{"compound": "magnesium metaphosphate (MgP2O6)", "space_group": "P4_2/mnm", "method": "PBEsol", "wavenumber of the lowest-lying optical phonon at the Brillouin zone centre (negative if imaginary) [cm⁻¹]": 125.0, "relative permittivity ε_r (electronic contribution, averaged over directions)": 3.738, "isotropically averaged refractive index n(λ → ∞)": 1.933, "birefringence n_∥ − n_⊥ relative to the optic axis": 0.047, "measured": "MgP2O6 (amorphous): refractive index = 1.4974 (at 546.06 nm, melt-quenched glass)"}
{"compound": "MnCd2S3", "space_group": "I-4m2", "method": "PBE", "remark": "doubtful", "orientationally averaged effective hole mass (harmonic average) [m0]": 1.615}
{"compound": "TiSe2", "system": "sheet, on the lattice of SnSe2", "method": "PBE", "calculated electronic band gap [eV]": 0.32}
{"compound": "MgO", "space_group": "Fm-3m", "system": "+3% biaxial strain in the (111) plane", "method": "PET-OMat-S+D3(BJ) (machine-learned potential)", "E(ε) − E(0) [meV per atom]": 19.25, "mean in-plane stress (negative in compression) [GPa]": 10.58}
{"compound": "NiGe", "space_group": "Pm-3m", "method": "PBEsol", "V/N [A^3/atom]": 12.6, "measured": "NiGe (Pnma): volume = 13.40 Å³/atom (diffraction)"}
{"compound": "CoAg", "space_group": "Cmmm", "method": "LAK", "net spin moment [μB per atom]": 0.95}
{"compound": "monoclinic silver carbonate", "method": "PBEsol", "calculated electronic band gap [eV]": 0.44, "measured": "optical gap = 2.36 eV (from a Tauc plot for an indirect gap, at an unstated temperature, by diffuse reflectance, on a powder)"}
{"compound": "ordered Ba0.5Sr0.5FCl", "space_group": "R-3m", "method": "vdW-DF-C09", "remark": "doubtful", "orientationally averaged effective hole mass (harmonic average) [m0]": 3.711}
{"compound": "Pb3CdSeTe3", "space_group": "Amm2", "method": "PBEsol", "maximum distance from Te to its first-shell neighbors [Å]": 3.394}
{"compound": "ordered In0.5Ga0.5Bi", "space_group": "R3m", "system": "(0001)-plane biaxial strain: +0.8%", "method": "LDA", "ε_⊥ (normal to the (0001) plane) [%]": -0.585}
{"compound": "MnCo", "space_group": "Pm-3m", "system": "(111)-plane biaxial strain: +1.5%", "method": "LDA", "net spin moment [μB per atom]": 1.97}
{"compound": "SnGeO3", "space_group": "C2/m", "method": "rev-vdW-DF2", "orientationally averaged effective hole mass (harmonic average) [m0]": 0.489}
{"compound": "lanthanum copper oxysulfide (LaCuOS)", "space_group": "P4/nmm", "method": "PBEsol", "formation energy per atom [eV/atom]": -2.14}
{"compound": "lithium (Li)", "space_group": "Im-3m", "method": "PBE+D3", "electronic density of states near the Fermi level (within about 0.4 eV) [states/eV per atom]": 0.462, "ΔE (vs. R-3m phase) [meV per atom]": 5.23}
{"compound": "TaMoTe4", "space_group": "P-6m2", "method": "PW91", "calculated electronic band gap [eV]": 0.00}
{"compound": "Fe4Co", "space_group": "R-3m", "method": "PET-MAD-S 1.6 (machine-learned potential)", "V/N [A^3/atom]": 9.8}
{"compound": "Ge2SiN4", "space_group": "Pm", "system": "-1% [010] uniaxial strain", "method": "HSE06", "calculated direct band gap [eV]": 4.776}
{"compound": "PbBi2S2Te2", "space_group": "I-4m2", "method": "PET-MAD-S 1.6 (machine-learned potential)", "formation energy per atom [eV/atom]": -0.21}
{"compound": "NbSn3Se8", "space_group": "P-6m2", "method": "PBE+D3(BJ)", "electronic density of states near the Fermi level (within about 0.4 eV) [states/eV per atom]": 0.502}
{"compound": "CoRu", "space_group": "P6_3/mmc", "method": "PBEsol", "remark": "doubtful", "average Fermi velocity [10⁵ m/s]": 3.155}
{"compound": "Cs2CuNbSe4", "space_group": "Fddd", "method": "PBEsol", "lattice constant a [Å]": 5.727, "b-axis lattice constant [Å]": 14.47, "cell length c [Å]": 25.17, "calculated density [g/cm3]": 4.702, "average nearest-neighbor distance [Å]": 2.721, "minimum first-shell distance around Se [Å]": 2.410, "measured": "a = 5.804, b = 14.486, c = 25.418 Å (293 K, X-ray diffraction, on the paper's own axes)"}
{"compound": "ZrTaNb2N4", "space_group": "P-6m2", "system": "-1.5% [0001] uniaxial strain", "method": "r2SCAN", "average transverse strain [%]": 0.304}
{"compound": "Nb6AlAs", "space_group": "Pm-3", "system": "lattice parameters set to Nb6AlSb values", "method": "PBEsol", "average nearest-neighbor distance [Å]": 2.659, "average As-site bond length (12 nearest neighbors) [Å]": 2.898}
{"compound": "HfSSe", "space_group": "P2/m", "system": "(100)-plane biaxial strain: +1.5%", "method": "PBE+D3(BJ)", "E(ε) − E(0) [meV per atom]": 4.665, "mean in-plane stress (negative in compression) [GPa]": 2.191}
{"compound": "rhombohedral Sb", "space_group": "R-3m", "system": "at 1.5 GPa", "method": "PBE", "remark": "without LO-TO splitting", "top zone-centre optical mode [cm⁻¹]": 139, "measured": "Sb (A7 (Sb-I), R-3m) at ambient pressure: highest zone-centre phonon = 149.8 cm⁻¹ (300 K, Raman spectroscopy)"}
{"compound": "1T-zirconium disulfide", "system": "lattice parameters set to SnS2 values", "method": "PBEsol", "calculated electronic band gap [eV]": 0.73, "measured": "ZrS2 (P-3m1): band gap = 1.68 eV (n-type)"}
{"compound": "AgLi2CuS2", "space_group": "P-6m2", "method": "SevenNet-0 (machine-learned potential)", "V/N [A^3/atom]": 17.0}
{"compound": "Li2PbNb2O7", "space_group": "I4/mmm", "method": "MACE-MPA-0 (machine-learned potential)", "remark": "without LO-TO splitting", "top zone-centre optical mode [cm⁻¹]": 762}
{"compound": "Sc2PbZrO6", "space_group": "Pmn2_1", "system": "+4.5% [100] uniaxial strain", "method": "r2SCAN+rVV10", "orientationally averaged effective hole mass (harmonic average) [m0]": 2.286}
{"compound": "ordered Mg0.4Zn0.6O", "space_group": "R3m", "system": "-3% [0001] uniaxial strain", "method": "PBE", "effective mass of electrons [m0]": 0.23}
{"compound": "Zn2Ni3O5", "space_group": "R-3m", "system": "spins alternating (11-20) planes", "method": "PBEsol", "remark": "doubtful: the cell isn't fully relaxed", "net spin moment [μB per atom]": 0.00}
{"compound": "GeSiO4", "space_group": "Cc", "system": "-0.8% biaxial strain in the (001) plane", "method": "PBE", "remark": "doubtful", "orientationally averaged effective hole mass (harmonic average) [m0]": 3.520}